DFT results

Task: estimate the DFT (r2SCAN) result for InBiGaAlSb4 [Ama2].
Answer: density 5.514 g/cc, nearest-neighbor distance averaged over all atoms 2.757 Å, unit cell dimension a 9.085 Å, lattice parameter b 9.081 Å and unit-cell edge length c 13.25 Å

Task: estimate the DFT-PBE result for Pb3Ge3WO12 [R3, rhombohedral] (remark: doubtful: it includes the strain energy of another functional's geometry).
Answer: formation energy per atom -1.6 eV atom⁻¹

Q: What does DFT-PBE give for MoSSe [P-3m1, trigonal] (remark: doubtful: it includes the strain energy of another functional's geometry)?
A: The configurational energy (P3m1 ordering taken as zero) is -0.726 meV/atom.

Q: What does GFN1-xTB (tight binding) give for Ga2AlAs3 [P3m1] (+3% biaxial strain in the (0001) plane)?
A: The average volume per atom is 24 Å3/atom.

Q: What does GLLB-SC give for BaBeTe2 [R-3m]?
A: The direction-averaged hole mass mh (harmonic mean) is 0.257 m_0.

Q: What does SevenNet-l3i5 (machine-learned potential) give for ordered CdS0.5Te0.5 [R3m, rhombohedral] (under 1.5 GPa)?
A: The average volume per atom is 30 Å3/atom.

Task: estimate the PBE+D3(BJ) result for AlB2N2P [Cm, monoclinic] ((001) biaxial strain, ε = +0.5%).
Answer: strain energy Es 0.374 meV/atom and mean in-plane normal stress in the tension-positive convention 1.089 GPa

Q: What does RPBE give for Mo3Fe3Ga2C2 [P-4m2]?
A: The electronic density of states near the Fermi level (within about 0.2 eV) is 0.815 states/eV per atom, the spin polarization P close to the Fermi level is -27.38 % and the largest atomic spin magnetic moment is 1.924 μ_B.

Q: What does DFT-PBEsol give for ordered Hf0.5Ti0.5Sn0.5Si0.5O4 [Pmmm, orthorhombic]?
A: The average volume per atom is 11 Å3/atom.

Q: What does DFT-PBEsol give for rock-salt HfC [Fm-3m] (at 15 GPa)?
A: The average volume per atom is 12 Å3/atom.

Q: What does SevenNet-0 (machine-learned potential) give for yttrium orthotantalate [P-4m2, tetragonal]?
A: The formation energy per atom is -3.1 eV atom⁻¹.
In the lab, YTaO4 (M' monoclinic, P2/c) shows a formation enthalpy of -2067 kJ/mol (powder, 298 K, oxide melt solution calorimetry with literature oxide enthalpies).

Q: What does PBE+D3(BJ) give for TaPtS4 [P2/m, monoclinic]?
A: The unit cell dimension a is 5.489 Å, the lattice parameter b is 3.495 Å, the unit-cell edge length c is 5.971 Å, the density is 7.310 g/cc, the nearest-neighbor distance averaged over all atoms is 2.425 Å and the lattice angle β of the conventional cell is 90.49 degrees.

Task: estimate the rev-vdW-DF2 result for CoBi2Te4 [R-3m, rhombohedral].
Answer: electronic density of states near the Fermi level (within about 0.2 eV) 0.475 states/eV per atom, spin polarization P close to the Fermi level 44.59 % and largest atomic spin magnetic moment 0.789 μ_B

Q: What does DFT-PBE give for PbSiGe2 [P3m1, trigonal]?
A: The average volume per atom is 27 Å3/atom.

Q: What does DFT-PBEsol give for ordered NbAs0.25P0.75 [Pmm2, orthorhombic] (-0.75% uniaxial strain parallel to [010])?
A: The average volume per atom is 16 Å3/atom.

Task: estimate the GFN1-xTB (tight binding) result for CuPt7 [Fm-3m, cubic] (+0.5% uniaxial strain parallel to [110]).
Answer: strain energy Es 0.024 meV/atom and σ (uniaxial, tension positive) 0.111 GPa

Task: estimate the DFT-PBEsol result for VPt2Si3 [Pmc21, orthorhombic].
Answer: average volume per atom 14 Å3/atom

Q: What does DFT-PBEsol give for Fe2RhCo [Cmmm, orthorhombic] ((100) biaxial strain, ε = +1.5%)?
A: The average volume per atom is 12 Å3/atom.

Task: estimate the DFT-PBEsol result for Al2CdSe4 [Fd-3m, cubic].
Answer: direction-averaged hole mass mh (harmonic mean) 0.530 m_0

Task: estimate the PET-OMat-S (machine-learned potential) result for Y3Sc4GaN8 [Pm, monoclinic].
Answer: compression modulus 162 GPa

Task: estimate the rVV10 result for Ge2InSbTe5 [P3m1, trigonal] (+3% [1-100] uniaxial strain, lateral dimensions fixed).
Answer: strain energy Es 4.748 meV/atom and σ (uniaxial, tension positive) 1.596 GPa

Q: What does SevenNet-0 (machine-learned potential) give for CuTaS3 [Pnma, orthorhombic]?
A: The average volume per atom is 20 Å3/atom.
Experiment gives it a volume of 19.80 Å³/atom (diffraction).

Task: estimate the RPBE result for a 2D sheet of ordered BiBr0.5I0.5Cl2.
Answer: direction-averaged hole mass mh (harmonic mean) 2.891 m_0

Task: estimate the DFT-PBE result for Ta2NbPO10 [Pm, monoclinic].
Answer: direction-averaged hole mass mh (harmonic mean) 1.945 m_0